DFT results

We ran r²SCAN+D3(BJ) on PtS$_{3}$Se$_{3}$Sn$_{2}$ (space group P3m1) (remark: without LO-TO splitting) and found that its top optical phonon is 338 cm⁻¹.
We ran r²SCAN on layered perovskite F$_{4}$MgRb$_{2}$ (+1% strain applied along the [100] axis) (remark: without LO-TO splitting) and found that its top optical phonon is 433 cm⁻¹.
We ran GGA-PBEsol on AlAs$_{3}$In$_{2}$ (space group P6$_{3}$mc) (remark: without LO-TO splitting) and found that its top optical phonon is 357 cm⁻¹.
When Al$_{3}$CaFe$_{2}$ (space group P4/mmm) is calculated with GGA-PBEsol (remark: doubtful: it relaxed to a cell whose proportions differ from the given one's by over 8%; without LO-TO splitting), the top optical phonon is 336 cm⁻¹.
When AgSc$_{4}$Zr (space group P4/mmm) is calculated with GGA-PBEsol (remark: without LO-TO splitting), the top optical phonon is 189 cm⁻¹.
When AsO$_{6}$PbV (space group P312) is calculated with HSE (remark: without LO-TO splitting), the top optical phonon is 752 cm⁻¹.
When MgSeO4 (space group I-4) is calculated with r²SCAN (remark: without LO-TO splitting), the top optical phonon is 915 cm⁻¹.
When AgHg2AlTe4 (space group I-42m) (at 3 GPa) is calculated with GGA-PBEsol (remark: without LO-TO splitting), the top optical phonon is 318 cm⁻¹.
When IrMo (space group P4/mmm) (in the unit cell of VIr) is calculated with optB88-vdW (remark: without LO-TO splitting), the top optical phonon is 220 cm⁻¹.
When S$_{2}$Sc$_{3}$Se$_{2}$ (space group C2/m) (biaxially strained by +3% in the (001) plane, cell otherwise fixed) is calculated with r²SCAN (remark: without LO-TO splitting), the top optical phonon is 289 cm⁻¹.
We ran BEEF-vdW on Ca$_{2}$O$_{6}$ScTa (space group I4/m) (remark: without LO-TO splitting) and found that its top optical phonon is 820 cm⁻¹.
When Cd$_{2}$HgTe$_{6}$Zn$_{3}$ (space group P3m1) is calculated with MACE-MPA-0+D3(BJ) (machine-learned potential) (remark: without LO-TO splitting), the top optical phonon is 182 cm⁻¹.
When Br$_{3}$Hg$_{2}$I (space group Cm) is calculated with r²SCAN+D3(BJ) (remark: without LO-TO splitting), the top optical phonon is 237 cm⁻¹.
When zincblende boron nitride (+1.2% strain applied along the [001] axis) is calculated with HSE (remark: without LO-TO splitting), the top optical phonon is 1075 cm⁻¹. When unstrained BN (zinc blende, F-43m) is measured, the highest zone-centre phonon is 1055 cm⁻¹ (UV Raman).
We ran HSE on RbKPtF6 (space group P312) (remark: without LO-TO splitting) and found that its top optical phonon is 599 cm⁻¹.
We ran GGA-PBEsol on Al$_{2}$As$_{3}$Ga$_{4}$Sb$_{3}$ (space group P$\bar{4}$m2) (remark: without LO-TO splitting) and found that its top optical phonon is 353 cm⁻¹.
When AgSn$_{2}$ (space group Fm$\bar{3}$m) (in the unit cell of CuSn$_{2}$) is calculated with HISS (remark: without LO-TO splitting), the top optical phonon is 156 cm⁻¹.
When Ba$_{2}$H$_{4}$Pd (space group I4/mmm) is calculated with r²SCAN (remark: without LO-TO splitting), the top optical phonon is 1764 cm⁻¹.
We ran LDA on BiSSc (space group P4/nmm) (remark: without LO-TO splitting) and found that its top optical phonon is 324 cm⁻¹.
We ran PET-OMat-S (machine-learned potential) on MgSe$_{5}$Sn$_{4}$ (space group R$\bar{3}$m) (biaxially strained by +1% in the (0001) plane, cell otherwise fixed) (remark: without LO-TO splitting) and found that its top optical phonon is 222 cm⁻¹.
We ran GGA-PBEsol on Ni$_{3}$Sn$_{4}$ (space group C2/m) (at a pressure of 10 GPa) (remark: without LO-TO splitting) and found that its top optical phonon is 283 cm⁻¹.
When WTi3N4 (space group P3m1) is calculated with GGA-PBEsol (remark: without LO-TO splitting), the top optical phonon is 708 cm⁻¹.
When V2WO8 (space group Cm) is calculated with GGA-PBEsol (remark: without LO-TO splitting), the top optical phonon is 982 cm⁻¹.
When CdGa$_{4}$O$_{8}$Zn (space group C2/m) is calculated with r²SCAN (remark: without LO-TO splitting), the top optical phonon is 701 cm⁻¹.